Computed values

SevenNet-0+D3(BJ) (machine-learned potential) gives BiSb$_3$SeTe$_5$ (Cm) a shear modulus (Hill average) of 12.27 GPa and a Young's modulus (Hill average) of 33.58 GPa.

PET-OMat-S (machine-learned potential) gives CuSbSr (F$\bar{4}$3m) a shear modulus (Hill average) of 10.13 GPa, a Young's modulus (Hill average) of 28.31 GPa, an elastic constant C11 of 96.07 GPa, an elastic constant C12 of 20.62 GPa, an elastic constant C44 of 2.35 GPa and a Poisson's ratio (Hill average) of 0.397. Measurements on CuSbSr (P63/mmc) find a shear modulus of 35 GPa (polycrystal, 99% dense, 295 K, sing-around ultrasonics) and a Young's modulus of 85 GPa (polycrystal, 99% dense, 295 K, sing-around ultrasonics).

PET-OMAD-S (machine-learned potential) gives C$_2$Lu$_2$Mg (P$\bar{3}$m1) a shear modulus (Hill average) of 31.80 GPa, a Young's modulus (Hill average) of 87.54 GPa, an elastic constant C11 of 167.9 GPa, an elastic constant C12 of 99.17 GPa, an elastic constant C13 of 90.03 GPa and an elastic constant C33 of 169.2 GPa.

SevenNet-l3i5 (machine-learned potential) predicts that As$_2$Ga$_3$P (I$\bar{4}$m2) has a shear modulus (Hill average) of 33.58 GPa, a Young's modulus (Hill average) of 86.05 GPa, an elastic constant C11 of 116.3 GPa, an elastic constant C12 of 29.94 GPa, an elastic constant C13 of 49.91 GPa and an elastic constant C33 of 97.69 GPa.

PET-OMat-S (machine-learned potential) gives PdPt$_2$Si$_4$Ti (Pm) a shear modulus (Hill average) of 49.58 GPa and a Young's modulus (Hill average) of 133.7 GPa.

PET-OMat-S+D3(BJ) (machine-learned potential) gives Al$_2$NP (R3m) a shear modulus (Hill average) of 62.13 GPa, a Young's modulus (Hill average) of 158.2 GPa, an elastic constant C11 of 195.7 GPa, an elastic constant C12 of 54.44 GPa, an elastic constant C13 of 72.13 GPa and an elastic constant C33 of 279.6 GPa.

MACE-MPA-0 (machine-learned potential) gives W6CoPt (P4/mmm) a shear modulus (Hill average) of 63.63 GPa, a Young's modulus (Hill average) of 176.6 GPa, an elastic constant C11 of 311.8 GPa, an elastic constant C12 of 234.3 GPa, an elastic constant C13 of 238.3 GPa and an elastic constant C33 of 314.8 GPa.

DFT (LDA) predicts that GeSi$_6$Sn (R3m) has a shear modulus (Hill average) of 53.39 GPa, a Young's modulus (Hill average) of 132.0 GPa, an elastic constant C11 of 161.5 GPa, an elastic constant C12 of 48.94 GPa and an elastic constant C13 of 40.23 GPa.

SevenNet-0 (machine-learned potential) gives AlYO3 (P3m1) a shear modulus (Hill average) of 34.41 GPa, a Young's modulus (Hill average) of 86.58 GPa, an elastic constant C11 of 218.6 GPa, an elastic constant C12 of 95.65 GPa, an elastic constant C13 of 27.64 GPa and an elastic constant C33 of 33.61 GPa.

PET-OMAD-S (machine-learned potential) gives Hf$_5$N$_8$Si (F$\bar{4}$3m) a shear modulus (Hill average) of 106.2 GPa, a Young's modulus (Hill average) of 275.7 GPa, an elastic constant C11 of 356.3 GPa, an elastic constant C12 of 163.4 GPa, an elastic constant C44 of 113.2 GPa and a Poisson's ratio (Hill average) of 0.298.

PET-OMat-S (machine-learned potential) gives GaIn$_2$N$_4$Y (Cm) a shear modulus (Hill average) of 49.01 GPa and a Young's modulus (Hill average) of 129.3 GPa.

PET-OMat-S (machine-learned potential) gives CFe$_3$Ga (Pm$\bar{3}$m) a shear modulus (Hill average) of 116.8 GPa, a Young's modulus (Hill average) of 293.3 GPa, an elastic constant C11 of 416.2 GPa, an elastic constant C12 of 92.41 GPa, an elastic constant C44 of 93.60 GPa and a Poisson's ratio (Hill average) of 0.256.

PET-OMat-S (machine-learned potential) gives Cl$_5$K$_3$Zn (I4/mcm) a shear modulus (Hill average) of 7.01 GPa, a Young's modulus (Hill average) of 18.03 GPa, an elastic constant C11 of 19.86 GPa, an elastic constant C12 of 9.08 GPa, an elastic constant C13 of 11.65 GPa and an elastic constant C33 of 22.60 GPa.

SevenNet-l3i5+D3(BJ) (machine-learned potential) gives Zn3In2Te6 (P3m1) a shear modulus (Hill average) of 10.45 GPa, a Young's modulus (Hill average) of 28.76 GPa, an elastic constant C11 of 58.89 GPa, an elastic constant C12 of 32.47 GPa, an elastic constant C13 of 24.02 GPa and an elastic constant C33 of 69.94 GPa.

DFT-PBE predicts that wurtzite HgSe (P63mc) (on the lattice of CdSe) (remark: doubtful) has a shear modulus (Hill average) of 11.27 GPa, a Young's modulus (Hill average) of 31.45 GPa, an elastic constant C11 of 65.63 GPa, an elastic constant C12 of 47.47 GPa, an elastic constant C13 of 36.29 GPa and an elastic constant C33 of 78.07 GPa. When unstrained HgSe (F-43m) is measured, the shear modulus is 14.8 GPa (isotropic average of measured elastic constants).

SevenNet-0 (machine-learned potential) predicts that GaInS$_3$ (P6$_3$/mmc) has a shear modulus (Hill average) of 17.71 GPa, a Young's modulus (Hill average) of 48.89 GPa, an elastic constant C11 of 89.00 GPa, an elastic constant C12 of 70.38 GPa, an elastic constant C13 of 50.64 GPa and an elastic constant C33 of 92.87 GPa.